First-principles data

Ge2 Sc1 in C2/m, no. 12; HSE06 (remark: doubtful: it includes the strain energy of another functional's geometry); formation energy: -0.40 eV/atom
C2H4Sb4 in P2_1/c, no. 14; vdW-DF-cx; volume: 18.0 Å³/atom
Co1 Cu1 Se4 Sn1 in Imma, no. 74; r2SCAN; volume: 20.9 Å³/atom
Pb4 Se2 Sn1 Te3 in Imm2, no. 44, (010) in-plane biaxial strain of +4.5%; r2SCAN; calculated band gap: 0.86 eV
Al1 In2 Se2 Te1 in Cm, no. 8, (001) in-plane biaxial strain of -2%; rev-vdW-DF2; volume: 29.5 Å³/atom
Ag1 Te2 Zn1 in I-42d, no. 122, +3% axial strain along [110] at fixed cross-section; PBEsol; density of states within about 0.2 eV of the Fermi level: 0.650 states/eV per atom; energy relative to the unstrained cell: 5.091 meV/atom; uniaxial stress, positive in tension: 1.984 GPa
Co1 Sn1 in Pm-3m, no. 221; LDA; density of states within about 0.2 eV of the Fermi level: 0.978 states/eV per atom; mean Fermi velocity: 2.378 10⁵ m/s; spin polarisation near the Fermi level: -63.45 %; largest spin moment on one atom: 0.668 μB
TlAlPAs in I41md; MS2; density of states within about 0.2 eV of the Fermi level: 0.330 states/eV per atom
B2 Ni5 in Cmmm, no. 65; PBEsol; magnetic moment: 0.13 μB/atom
Ba1 Ir1 Na2 O4 in I-4m2, no. 119; HSE06; calculated band gap: 2.16 eV
La1 Sn1 in Pm-3m, no. 221; RPA@r2SCAN (remark: doubtful: it includes the strain energy of another functional's geometry); formation energy: -0.64 eV/atom
Ga2 Ir2 Mg1 in P4/mbm, no. 127; LDA; formation energy: -0.46 eV/atom
PbNi2Br6 in P-31m; r2SCAN+rVV10; bulk modulus: 22 GPa
Au1 Pd2 Tl1 in P4_2/mmc, no. 131; MACE-MPA-0 (machine-learned potential); volume: 17.9 Å³/atom
Co1 Mo2 Rh1 in P4/mmm, no. 123; MACE-MPA-0 (machine-learned potential); formation energy: -0.05 eV/atom
Cd1 O4 Sn1 Zn1 in Pmma, no. 51, uniaxial [001] strain of -2%; r2SCAN; volume: 12.8 Å³/atom
Ca1 Cu1 Sb2 in P4/nmm, no. 129; r2SCAN; density of states within about 0.2 eV of the Fermi level: 0.430 states/eV per atom
Li2 O6 Se1 Si1 in R3, no. 146; LDA; hole mass (harmonic mean over directions): 2.672 m_e
Ag4CuCl5 in R3m; AM05; electron effective mass: 0.26 m_e
C1 N5 Si3 Ti3 in P3m1, no. 156; HSE06; calculated band gap: 0.00 eV
Pt1 S1 Se1 in P6_3mc, no. 186, cell parameters taken from HfSSe; HSE06; calculated smallest direct gap: 1.795 eV; hole mass (harmonic mean over directions): 1.096 m_e
KMgBiCl6 in P312, at 3 GPa; r2SCAN; onset of strong absorption (10 per μm): 4.517 eV; reflectance at 589 nm: 10.62 %; refractive index at 589 nm: 1.966; extinction coefficient at 589 nm: 0.000; refractive index at 193 nm: 1.385; extinction coefficient at 193 nm: 1.468
Magnéli phase V9O17, (001) in-plane biaxial strain of +1.5%; LAK; magnetic moment: 0.42 μB/atom
Al3 Hf3 Pd1 Rh2 in P-62m, no. 189; r2SCAN; formation energy: -0.89 eV/atom
cementite-type Ni3C; PBEsol; formation energy: 0.04 eV/atom [measured: Ni3C (R-3c): formation enthalpy 38 kJ/mol (298 K)]
Cr1 Ir5 in Cmmm, no. 65, parallel spin alignment; PBEsol; lattice constant a: 3.795 Å; lattice constant b: 11.37 Å; lattice constant c: 3.800 Å; density: 20.52 g/cm³; mean distance to the nearest neighbour: 2.648 Å
SnGe4Si7 in Cm, -2% biaxial strain in the (010) plane; r2SCAN; volume: 21.4 Å³/atom
SrAgBi in P-6m2; PET-MAD-S 1.6 (machine-learned potential); volume: 30.7 Å³/atom [measured: SrAgBi (P63/mmc): volume 29.10 Å³/atom (diffraction)]
Ga1 Hg2 Na1 S4 in C2, no. 5; BEEF-vdW (remark: doubtful: it includes the strain energy of another functional's geometry); energy relative to the I-42m order: 18.81 meV/atom
Ir5 Ni3 in I-4m2, no. 119; PBEsol; density: 18.40 g/cm³; mean distance to the nearest neighbour: 2.589 Å; lattice constant a: 3.701 Å; lattice constant c: 14.99 Å; mean distance from the Ir site to its 12 nearest neighbours: 2.630 Å
HfTi2Si3 in C2/c; PET-OMat-S (machine-learned potential); lowest optical phonon at the zone centre (negative if imaginary): 117.3 cm⁻¹
Ag1 Mo1 Ru5 W1 in Amm2, no. 38, (001) in-plane biaxial strain of +2.4%; PET-MAD-S 1.6 (machine-learned potential); volume: 14.7 Å³/atom